DFT results

formula & symmetry & method & T$_{c}$ obtained from the isotropic Eliashberg equations with the r²SCAN functional [K] & measured \\
\hline
SrSiH & No. 166 & isotropic Eliashberg theory in r²SCAN & 0.3 & - \\
Ba$_{2}$Cd & No. 139 & isotropic Eliashberg theory in r²SCAN & 0.1 & - \\
Li$_{2}$AgIn & No. 216 & isotropic Eliashberg theory in r²SCAN & 0.2 & - \\
Be & No. 164 & isotropic Eliashberg theory in r²SCAN & 0.0 & Be (P63/mmc): superconducting temperature 0.026 K \\
L12 LiAu$_{3}$ & - & isotropic Eliashberg theory in r²SCAN & 0.0 & - \\
L12 Pt3Zn & Pm-3m & isotropic Eliashberg theory in r²SCAN & 1.4 & - \\
D022 Pd$_{3}$Tl & - & isotropic Eliashberg theory in r²SCAN & 0.0 & - \\
CaC$_{6}$ & No. 191 & isotropic Eliashberg theory in r²SCAN & 17.9 & CaC6 (R-3m): superconducting temperature 11.5 K (highest reported value) \\
Ba$_{3}$SrPb$_{3}$Si & No. 44 & isotropic Eliashberg theory in r²SCAN & 0.0 & - \\
YMgRh$_{4}$ & No. 186 & isotropic Eliashberg theory in r²SCAN & 0.0 & - \\
TiIrSi & Pnma & isotropic Eliashberg theory in r²SCAN & 8.8 & - \\
YRu$_{3}$B$_{2}$ & No. 191 & isotropic Eliashberg theory in r²SCAN & 3.4 & superconducting temperature 0.71 K (from the heat capacity, on a polycrystal) \\